At the PBE level, RbV2O5 (space group #59) shows a largest local spin magnetic moment μ_spin of 0.612 Bohr magnetons.
At the PBE+D4 level, Li2CdSiSe4 (space group #82) shows a volume of 23.9 Å³/atom.
At the PBEsol level, ordered YGa1.5Al1.5N4 (space group #6) (lattice fixed to that of In2Ga3Al3N8) shows an electron band mass of 0.25 m_e.
According to PBE, an ultrathin sheet of HfSSe has a harmonic mean of the directional hole effective masses of 0.211 m_e.
At the PW91 level, HfGe (space group #63) shows an electronic DOS in a window of about ±0.4 eV centered on the Fermi energy of 0.347 states/eV per atom.
According to PW91, Ta2F (space group C2/m) has a volume of 16.3 Å³/atom.
At the PW91 level, MoCrB8 (space group #12) (remark: doubtful: it includes the strain energy of another functional's geometry) shows a formation energy per atom of -0.21 eV atom⁻¹.
At the PBEsol level, Ba3Sc2O6 (space group #139) shows a crystal density of 5.524 g/cm^3, an average nearest-neighbor distance ⟨dNN⟩ of 2.195 angstrom, a lattice parameter along the a axis of 4.121 angstrom and a mean bond length between the Sc site and its 5 nearest neighbours of 2.064 angstrom.
According to PET-OMat-S (machine-learned potential), InGaCuO4 (space group #160) (uniaxial strain ε = -0.75% along [11-20]) has a volume of 12.0 Å³/atom.
At the PBEsol level, ZrTa3Si2 (space group #26) (biaxially strained by -1.5% in the (001) plane) shows a volume of 16.3 Å³/atom.
According to LDA, zinc-blende Si0.5Sn0.5 has a compression modulus of 64 GPa.
At the PBE level, a sheet of AlCl3 (+1% biaxial strain in its plane) shows an ionization potential of 8.01 eV.
According to GFN1-xTB (tight binding), GeSi5 (space group #156) has a volume of 22.3 Å³/atom.
At the PBE+D3(BJ) level, ordered In0.75Ga0.25Te0.5Se0.5 (space group #156) (uniaxial strain ε = -2% along [1-100]) shows an electron band mass of 0.07 m_e.
According to PBE, an ultrathin sheet of ordered Hf0.5Zr0.5S2 has a theoretical electronic band gap of 1.08 eV.
According to PET-OMat-S+D3(BJ) (machine-learned potential), Ti2Ni2InP (space group #160) (lattice fixed to that of Ti2Ni2AlP) has an elastic modulus C44 of 86.19 GPa.
At the PBEsol level, B2AsPO8 (space group #82) shows a volume of 11.1 Å³/atom.
At the rVV10 level, ordered Si0.5Ge0.5 (space group #156) (biaxially strained by +2% in the (10-10) plane) shows a theoretical electronic band gap of 0.20 eV. As measured, Si0.5Ge0.5 (alloy, amorphous) has an optical gap of 1.45 eV (film, hydrogenated a-Si,Ge:H, about 50 at.% Ge, glow discharge, Tauc plot).
According to PBE, W2IrNi (space group #25) (lattice fixed to that of W2IrPt) has an electronic DOS in a window of about ±0.2 eV centered on the Fermi energy of 0.750 states/eV per atom and a Fermi velocity averaged over the Fermi surface of 3.886 10⁵ m/s.
According to PET-MAD-S 1.6 (machine-learned potential), In4GaAlP6 (space group Pm) (-1.5% uniaxial strain along [100]) has a volume of 23.7 Å³/atom.
According to GFN1-xTB (tight binding), cubic titanium carbide has a Voigt–Reuss–Hill shear modulus of 140.7 GPa, a VRH-averaged elastic modulus E of 360.2 GPa, an elastic modulus C11 of 463.8 GPa, an elastic modulus C12 of 177.5 GPa, an elastic modulus C44 of 139.1 GPa and a Poisson's ratio (Voigt–Reuss–Hill average) of 0.280. As measured, it has a shear modulus of 182 GPa (cubic, polycrystal, 293 K, isotropic average from single-crystal data), a Young's modulus of 460 GPa (sound velocity), a C11 of 514.5 GPa, a C12 of 113 GPa (NaCl structure), a C44 of 178.8 GPa and a Poisson's ratio of 0.19 (bulk value).
According to PBE+D3(BJ), TaTiS2Se2 (space group #156) has a volume of 20.0 Å³/atom.
According to HSE06@PBE, anti-K2NiF4-type Ba4As2O has a theoretical electronic band gap of 1.27 eV.
According to PBE, Heusler MnNi2Ge (space group #225) (remark: without LO-TO splitting) has a highest phonon wavenumber at q = 0 (without LO–TO splitting) of 236 cm⁻¹.
According to PBE+D3(BJ), BaAgAs (space group #194) has an elastic modulus C44 of 30.42 GPa, a Poisson's ratio (Voigt–Reuss–Hill average) of 0.227, a vL (polycrystal) of 3.806 km s⁻¹, a transverse wave speed cT in a polycrystalline solid of 2.263 km s⁻¹ and a Debye temperature (elastic) of 247.0 K.
According to r2SCAN, a sheet of C (remark: without LO-TO splitting) has a highest phonon wavenumber at q = 0 (without LO–TO splitting) of 1597 cm⁻¹.
According to HSE06@PBE, PbZn3Se2Te2 (space group #6) has a theoretical Eg^dir of 1.677 eV.
According to optB88-vdW, hexagonal La2O2S (space group P-3m1) (+1.2% biaxial strain in the (11-20) plane) (remark: doubtful: the differences between the cells may be largely numerical noise or rounding; without LO-TO splitting) has a highest phonon wavenumber at q = 0 (without LO–TO splitting) of 404 cm⁻¹.
At the PBEsol level, ordered Ga0.5Al0.5P0.25As0.75 (space group #115) shows a frequency of the lowest Γ-point optical mode (negative values denote imaginary frequencies) of 69.50 cm⁻¹.
At the PBEsol level, SnSi11 (space group #115) (biaxially strained by +2% in the (001) plane) shows a total energy per atom referenced to zero strain of 7.793 meV/atom and a mean biaxial stress (tension positive) of 2.893 GPa.
According to PBEsol, ordered W0.5Mo0.5Co3 (space group #187) (pressurized to 10 GPa) has a theoretical electronic band gap of 0.00 eV.
At the PBEsol level, TiIr3O8 (space group #12) (pressurized to 2.5 GPa) shows a longest Ir–X distance (X = first-shell neighbor) of 2.006 angstrom and a relative change in volume ΔV/V0 of -0.894 %.